Task: estimate the r2SCAN+rVV10 result for Sr2HfSnO6 (I4/m) (remark: doubtful).
Answer: hole mass (harmonic mean over directions) 1.926 m_e

Q: What does PBEsol give for CdMgSSe (P3m1, no. 156) ((0001) biaxial strain, ε = -0.75%)?
A: The energy relative to the unstrained cell is 0.807 meV/atom and the mean in-plane stress, positive in tension is -0.651 GPa.

Q: What does SCAN give for the Sr-Pb compound SrPb3 (Pm-3m, no. 221) ((111) biaxial strain, ε = +3%)?
A: The density of states within about 0.2 eV of the Fermi level is 0.338 states/eV per atom, the energy relative to the unstrained cell is 12.59 meV/atom and the mean in-plane stress, positive in tension is 1.959 GPa.

Q: What does PBE+U give for calcium iron tungsten oxide (Ca4FeWO8) (Cmmm, no. 65)?
A: The magnetic moment is 0.0 μB per atom.

Task: estimate the PBE0@PBE result for a 2D sheet of tungsten sulfide (WS2).
Answer: calculated band gap 3.0 eV

Task: estimate the PBEsol result for L12 Pt3Ti (Pm-3m, no. 221).
Answer: volume 15 Å³ per atom
In experiments on it, the volume is 14.80 Å³/atom (diffraction).

Task: estimate the MACE-MPA-0 (machine-learned potential) result for potassium rubidium tin oxide (KRbSn2O3) (R-3m, no. 166).
Answer: volume 25 Å³ per atom

Q: What does PET-OMat-S+D3(BJ) (machine-learned potential) give for YAlSe3 (P63/mmc)?
A: The formation energy is -1.2 eV per atom.

Q: What does PBEsol give for Ti3Mn (Pm-3m)?
A: The formation energy is 0.1 eV per atom.

Task: estimate the MACE-MPA-0 (machine-learned potential) result for hafnium titanium niobium nitride (Hf2Ti2NbN5) (Cm, no. 8).
Answer: shear modulus (Hill average) 116.3 GPa, Young's modulus (Hill average) 303.7 GPa, Poisson's ratio (Hill average) 0.306, longitudinal speed of sound in a polycrystal 6.628 km/s, transverse speed of sound in a polycrystal 3.503 km/s and elastic Debye temperature 527.6 K

Task: estimate the revPBE result for InGa3Sb4 (Pm) (remark: doubtful: it includes the strain energy of another functional's geometry).
Answer: formation energy -0.2 eV per atom

Task: estimate the GFN1-xTB (tight binding) result for ordered Ge0.5Si2.5N4 (Pm, no. 6) ((010) biaxial strain, ε = -2%).
Answer: calculated smallest direct gap 4.584 eV

Task: estimate the PET-OMat-S (machine-learned potential) result for α-Sr2VO4 (I4/mmm) (-1.5% biaxial strain in the (110) plane).
Answer: energy relative to the unstrained cell 5.038 meV/atom and mean in-plane stress, positive in tension -3.950 GPa

Task: estimate the PBE+D3(BJ) result for trigonal Se (P3221) (+0.8% uniaxial strain along [11-20]).
Answer: energy relative to the unstrained cell 0.074 meV/atom and uniaxial stress, positive in tension 0.174 GPa

Q: What does vdW-DF2 give for Pd2Au3Ag (C2/m) (+1% biaxial strain in the (001) plane, other dimensions held)?
A: The density of states within about 0.2 eV of the Fermi level is 0.370 states/eV per atom, the energy relative to the unstrained cell is 2.179 meV/atom and the mean in-plane stress, positive in tension is 1.799 GPa.

Q: What does PBE give for ordered Sn0.25Ge0.75 (P-4m2, no. 115) (P-4m2 ordered phase)?
A: The volume is 27 Å³ per atom.